Calculated properties

Q: What does r2SCAN+rVV10 give for the (111) surface of Pd (palladium) (thickness t = 8.9 Å)?
A: The vacuum work function is 5.4 eV.
When it is measured, the work function is 5.55 eV ((111) face).

Task: estimate the sX-LDA result for a (0001) slab of Pt3Zn2 (parent-cubic {111} orientation, thickness of about 11 Å, with replacement of the outermost platinum by iridium) (remark: doubtful).
Answer: vacuum work function 5.9 eV

Q: What does PBEsol+SOC give for a (0001) slab of MoRu2 (approximately 13 Å thick)?
A: The vacuum work function is 4.7 eV.

Q: What does DFT-PBEsol give for the (110) surface of PdCuZnAl (No. 216) (thickness t = 8.4 Å) (remark: doubtful: the k-mesh, or the interpolation on it, may be too coarse)?
A: The vacuum work function is 4.8 eV.

Task: estimate the HISS result for the (10-10) surface of Zr2Ni4ZnAl (P-3m1) (10.5 Å film).
Answer: vacuum work function 3.7 eV

Task: estimate the TM result for the (110) surface of CaF2-type iron disilicide (thickness t = 7.6 Å).
Answer: vacuum work function 4.8 eV
Experiment gives FeSi2 (Cmce) a work function of 4.7 eV (film, ultraviolet photoelectron spectroscopy).

Task: estimate the DFT-PBEsol result for the (110) surface of HfS (I41md) (17.9 Å film).
Answer: vacuum work function 3.0 eV

Task: estimate the DFT-PBEsol result for the (10-11) surface of Ti6Co7 (R-3m) (8.1 Å film).
Answer: vacuum work function 4.0 eV

Q: What does DFT-r2SCAN give for a (010) slab of Ca3YZr2N6 (~10 Å slab cut parallel to {11-20} of the hexagonal parent structure, with Mg occupying the outermost Ca sites)?
A: The vacuum work function is 4.7 eV.

Task: estimate the DFT-PBEsol result for the (100) surface of IrBiS (No. 29) (thickness t = 6.1 Å).
Answer: vacuum work function 4.5 eV

Q: What does AM05 give for the (010) surface of Co2PtNi4 (No. 44) (thickness t = 7.0 Å)?
A: The vacuum work function is 4.6 eV.

Task: estimate the DFT-PBEsol result for the (100) surface of Sc2Co2Zn (No. 71) (thickness t = 5.9 Å).
Answer: vacuum work function 4.1 eV

Q: What does v2-sregTM give for the (110) surface of Y2Nb2C3 (No. 12) (thickness t = 9.7 Å)?
A: The vacuum work function is 2.5 eV.

Task: estimate the r2SCAN+SOC result for the (010) surface of MoPtPd (No. 44) (thickness t = 9.8 Å).
Answer: vacuum work function 4.8 eV

Q: What does GAM give for the (010) surface of Ni3Sn2Sb2 (No. 8) (thickness t = 4.0 Å)?
A: The vacuum work function is 4.3 eV.

Task: estimate the r2SCAN+rVV10 result for the (110) surface of Ta4Ir5Zn (No. 123) (thickness t = 8.1 Å).
Answer: vacuum work function 4.7 eV